DFT results

Formula & Space group & Case & Method & Remark & Result & measured \\
\hline
Ag-In compound Ag₂In₃ & P3̄m1 & - & PW91 & - & calculated energy gap 0.00 eV & - \\
Mg₂Cl₃Br & P6̄m2 & - & PBE+D3(BJ) & - & m_e* 0.37 m0 & - \\
periclase (MgO) & - & (110) surface, film 13.4 angstroms in thickness & RPBE+D3 & - & conduction band minimum below the vacuum level 2.33 eV & MgO (Fm-3m): electron affinity 0.85 eV \\
In₃PAsSb & Cm & (010) surface, film 6.5 angstroms in thickness & PET-MAD-S 1.6 (machine-learned potential) & - & surface energy γ 0.60 J/m^2 & - \\
Sb₂STe₂ & R3m & - & PBE+D3(BJ) & - & unit-cell edge length a 4.146 angstrom; length of lattice vector c 28.66 angstrom; density 6.198 g/cm³; average nearest-neighbor distance ⟨d_NN⟩ 2.899 angstrom; average interlayer distance d 9.554 angstrom & - \\
Ge₇Sn & P3m1 & point defect Bi_Sn, site fraction 1/4 & GGA-PBEsol & - & unit-cell edge length a 4.111 angstrom; length of lattice vector c 13.44 angstrom; average distance from the impurity site to the 4 nearest atoms 2.709 angstrom; ΔV_atom/V_atom 1.268 % & - \\
Si₇C & P4̄3m & point defect N_Si (next to 1 C), site fraction 1/28 & GFN1-xTB (tight binding) & - & near-Fermi-level density of states (DOS, window half-width ≈ 0.4 eV) 0.218 states/eV per atom & - \\
InAl₃AsBi₃ & Cm & (010) surface, film 6.6 angstroms in thickness & GGA-PBEsol & - & average nearest-neighbor distance ⟨d_NN⟩ 2.639 angstrom; slab thickness between the outermost nuclei 5.353 angstrom; minimum interatomic distance 2.448 angstrom & - \\
HgSiN2 & P3m1 & (11-20) surface, 9.4 Å film & GGA-PBE & doubtful: the cells may differ in a second way, such as a distortion that only some of them made, so their differences needn't come from the stated change & E_vac − E_VBM 5.31 eV & - \\
Ga₂S₂Se & Imm2 & (100) surface, film 5.6 angstroms in thickness & PBEsol+D3(BJ) & - & conduction band minimum below the vacuum level 4.28 eV & - \\
NbMoS₄ (niobium molybdenum sulfide) & P6̄m2 & neutral point defect Nb_Mo, 24-site supercell & GFN1-xTB (tight binding) & - & near-Fermi-level density of states (DOS, window half-width ≈ 0.4 eV) 0.699 states/eV per atom & - \\
fluorite-type PtAl₂ & - & - & PET-MAD-S 1.6 (machine-learned potential) & - & ΔH_f -0.96 eV atom⁻¹ & formation enthalpy -252 kJ/mol (quoted from the de Boer and Pretorius compilations) \\
Hf3N4 & Fd-3m & - & r²SCAN & - & direction-averaged hole mass m_h (harmonic mean) 0.650 m0 & - \\
α-GeSe & - & two-dimensional crystal, thickness of 4 layers & LDA & - & E_vac − E_VBM 4.46 eV & GeSe (orthorhombic (GeS-type, Pnma)): ionisation energy 5.47 eV (photoemission) \\
MgSiO₃ & Imm2 & - & B3LYP & - & calculated largest E_g near the Fermi energy 6.665 eV; calculated energy gap between occupied and unoccupied states 6.665 eV & MgSiO3 (enstatite, Pbca): band gap 8.8 eV (300 K, normal-incidence specular reflectance) \\
InAlAs2 & P-3m1 & (10-10) surface, 13.3 Å film & WC & - & near-Fermi-level density of states (DOS, window half-width ≈ 0.2 eV) 0.427 states/eV per atom & - \\